PBEsol gives body-centered cubic Li a bulk modulus of 14 GPa. Experimentally, it has a bulk modulus of 12 GPa (298 K). PET-OMAD-S (machine-learned potential) gives Hf2ZrNb2N5 [R3m] a bulk modulus of 254 GPa. MACE-MPA-0 (machine-learned potential) predicts that ScAlO3 [Imma] has a bulk modulus of 183 GPa. In the lab, ScAlO3 (orthorhombic perovskite, Pnma) shows a bulk modulus of 232 GPa (298 K). PET-OMat-S (machine-learned potential) predicts that CoNi₂RuSi₈ [P4mm, no. 99] has a bulk modulus of 151 GPa. MACE-MPA-0 (machine-learned potential) gives Ga5PAs4 [I-4m2] a bulk modulus of 69 GPa. PBEsol gives AlGaNP [P3m1, no. 156] a bulk modulus of 119 GPa. PET-OMAD-S (machine-learned potential) gives L12 Ag₃Au a bulk modulus of 123 GPa. SevenNet-l3i5 (machine-learned potential) predicts that N₂VW [Pmm2, no. 25] has a bulk modulus of 366 GPa. PET-OMat-S (machine-learned potential) gives Ag2ZnHgAs2S6 [P1] a bulk modulus of 32 GPa. PBEsol+D3 gives SeTe₂Zn₃ [P3m1, no. 156] a bulk modulus of 58 GPa. PBEsol predicts that Ga8P3NAs4 [R3m] has a bulk modulus of 80 GPa. MACE-MPA-0 (machine-learned potential) gives ordered MnSe₀.₇₅Te₀.₂₅ [Pmm2, no. 25] a bulk modulus of 49 GPa. MACE-MPA-0 (machine-learned potential) gives Ba₂MnO₆Ti [P4/mmm, no. 123] (remark: not the ground state) a bulk modulus of 141 GPa. Tersoff (force field) predicts that diamond cubic Si [Fd3̄m, no. 227] has a bulk modulus of 98 GPa. In experiments on Si (Fd-3m), the bulk modulus is 98.8 GPa (300 K). PET-OMat-S (machine-learned potential) gives CoIrNiSi₆ [Imm2, no. 44] a bulk modulus of 169 GPa. PBE predicts that C₄PbSi₃ [P3m1, no. 156] has a bulk modulus of 168 GPa. PBEsol gives pyrite-type GeO₂ (keeping the RuO₂ lattice) a bulk modulus of 182 GPa. Experiment gives unstrained GeO2 (P42/mnm) a bulk modulus of 259 GPa (single crystal, ultrasonics). MACE-MPA-0 (machine-learned potential) gives CdMn₂NiSb₂ [R3m, no. 160] a bulk modulus of 42 GPa. PBEsol predicts that Hg2SeTe [P3m1] (on the lattice of Cd2SeTe) has a bulk modulus of 50 GPa. PBEsol gives fluorite-type Al₂Pt [Fm3̄m, no. 225] a bulk modulus of 137 GPa. PET-OMat-S (machine-learned potential) predicts that Co₉Cu₅ [P3m1, no. 156] has a bulk modulus of 169 GPa. PET-OMat-S (machine-learned potential) predicts that AlLi₅N₂Te [P4/mmm, no. 123] has a bulk modulus of 39 GPa. EAM (force field) predicts that bcc W has a bulk modulus of 308 GPa. When it is measured, the bulk modulus is 310 GPa (bcc, 298 K). LDA gives wurtzite InP [P63mc] a bulk modulus of 71 GPa. As measured, InP (F-43m) has a bulk modulus of 73 GPa.